chalcopyrite BeGeN$_2$ was studied in DFT-r2SCAN, where its computed smallest direct gap equals 3.842 eV. In the lab, BeGeN2 (Pmc21) shows a band gap of 4.9 eV (powder, diffuse reflectance). CuPt-ordered InAlP$_2$ in No. 160 (at a pressure of 1.5 GPa) was studied in RS-DDH, where its computed smallest direct gap equals 2.381 eV. In experiments on In0.5Al0.5P (zincblende random alloy, F-43m), the smallest direct gap is 2.6 eV (film, low-temperature optical absorption). SrCa2Se3 in P-3m1 (on the lattice of SrCa2S3) was studied in PBEsol+SOC, where its computed smallest direct gap equals 2.463 eV. Within vdW-DF3-opt2, CaAl$_2$P$_2$ in No. 166 is found to have a computed smallest direct gap of 1.656 eV. Within DFT-PBEsol, Sr$_2$SeTe in No. 123 is found to have a computed smallest direct gap of 1.712 eV. Fr$_2$NbOF$_5$ in No. 107 (-1.5% strain applied along the [100] axis) was studied in r²SCAN+rVV10, where its computed smallest direct gap equals 4.962 eV. MgSe2 in R-3m (+2.4% biaxial strain in the (0001) plane) was studied in DFT-HSE06, where its computed smallest direct gap equals 1.164 eV, its energy relative to the unstrained cell equals 7.986 meV/atom and its mean in-plane stress, positive in tension equals 2.066 GPa. Within DFT-HSE06, Li6YLuAs4 in C2/m is found to have a computed smallest direct gap of 0.653 eV. Li$_2$GeMoN$_4$ in No. 82 ((001) in-plane biaxial strain of +2%) was studied in DD-RSH-CAM, where its computed smallest direct gap equals 3.520 eV. Within mTASK, Li$_2$TiSe$_3$ in No. 44 is found to have a computed smallest direct gap of 2.642 eV. Within TASK, AgBiSTe in No. 160 (with the lattice vectors of NaBiSTe) is found to have a computed smallest direct gap of 1.645 eV. cadmium titanate in No. 161 (with the lattice vectors of MgTiO$_3$) was studied in r²SCAN+D3(BJ), where its computed smallest direct gap equals 2.902 eV. Measurements on unstrained CdTiO3 (Pnma) find a band gap of 2.8 eV (powder, diffuse reflectance). Cd$_2$Zn$_3$S$_2$Te$_3$ in No. 160 (at a pressure of 1.5 GPa) was studied in DFT-HSE06, where its computed smallest direct gap equals 0.958 eV. Within revM06, KNa$_2$POS$_3$ in No. 8 ((001) in-plane biaxial strain of +1.5%) is found to have a computed smallest direct gap of 5.981 eV. Na$_2$ZnO$_2$ in No. 139 was studied in DD-r²SCANH, where its computed smallest direct gap equals 4.731 eV. Sb2ScAlO6 in R3m (+0.75% shear strain between [1-100] and [0001]) was studied in DFT-r2SCAN, where its computed smallest direct gap equals 3.763 eV. Within DD-r²SCANH, MgZnSe2 in P-4m2 (+1.5% shear strain between [100] and [001]) is found to have a computed smallest direct gap of 3.382 eV. Ge$_2$N$_2$O in No. 44 ((001) in-plane biaxial strain of -0.8%) was studied in SCAN0, where its computed smallest direct gap equals 5.676 eV. CsRbNaAlH$_6$ in No. 216 ((001) in-plane biaxial strain of -0.5%) was studied in HISS, where its computed smallest direct gap equals 4.190 eV. Within DFT-HSE06, beta-krypton difluoride (at a pressure of 1.5 GPa) is found to have a computed smallest direct gap of 4.937 eV. Fr$_2$SnCl$_4$ in No. 139 was studied in HISS, where its computed smallest direct gap equals 2.350 eV, its hole mass (harmonic mean over directions) equals 0.230 m_e, its shear modulus (Hill average) equals 7.22 GPa, its Young's modulus (Hill average) equals 19.07 GPa, its elastic constant C11 equals 39.13 GPa and its elastic constant C12 equals 5.56 GPa. Within DFT-r2SCAN, Al$_3$As$_2$Sb in No. 44 is found to have a computed smallest direct gap of 1.369 eV. Within PBE0, Hg$_6$S$_2$Se$_3$Te in No. 156 (remark: doubtful: the run may have ended in a false, metastable or unconverged electronic or spin state) is found to have a computed smallest direct gap of 0.754 eV. Within TPSSh, Na$_2$InGaTe$_4$ in No. 121 is found to have a computed smallest direct gap of 1.289 eV.